Computed values

KGd(CO3)2 (Pmc21); an estimate of Ce³⁺'s light (PBEsol ΔSCF and a learned potential's force constants, scaled to measurement); est. Ce(III) 5d-to-4f transition energy in emission 3.33 eV
Sc3ZrAs4 (001) (P4/mmm, tetragonal); DFT-r2SCAN; E_surf 0.7 J/m²
Ti4Ge2C3 (R-3m, rhombohedral); DFT-r2SCAN; shear modulus G 134 GPa; E 323 GPa
CdAlSbTe (R3m, rhombohedral); HSE06+D3; V/N 30 Å^3/atom